DFT results

r2SCAN run on intermetallic YMg2Ni9 in #166 finished: volume per atom = 13.0 Å³ per atom
r2SCAN+U+rVV10 run on Na2Mn3Cl8 in R-3m finished: volume per atom = 23.6 Å³ per atom [observed: volume = 24.19 Å³/atom (diffraction)]
r2SCAN+U run on sodium manganese iron oxide Na3MnFe2O6 in #2 finished: volume per atom = 10.6 Å³ per atom
PBE run on gadolinium manganese chloride Gd3Mn3Cl in #187 finished: volume per atom = 24.0 Å³ per atom
PBE run on intermetallic FeNi6Ga in #225 finished: volume per atom = 11.3 Å³ per atom
HSE06 run on In6O12Te in #148 finished: volume per atom = 12.3 Å³ per atom
r2SCAN run on Ca7Ir3 in Im-3m finished: volume per atom = 26.6 Å³ per atom
PBEsol run on SrMnN2 in I-42d finished: volume per atom = 13.3 Å³ per atom
r2SCAN run on scandium indium sulfide ScInS3 in #12 finished: volume per atom = 22.1 Å³ per atom
r2SCAN run on titanium oxide TiO2 in #227 finished: volume per atom = 24.2 Å³ per atom [observed: TiO2 (P42/mnm): volume = 10.41 Å³/atom (diffraction)]
r2SCAN+rVV10 run on PdCl2 in Immm finished: volume per atom = 22.9 Å³ per atom [observed: PdCl2 (Pnnm): volume = 23.33 Å³/atom (diffraction)]
r2SCAN+rVV10 run on AgFPbS in #129 finished: volume per atom = 18.6 Å³ per atom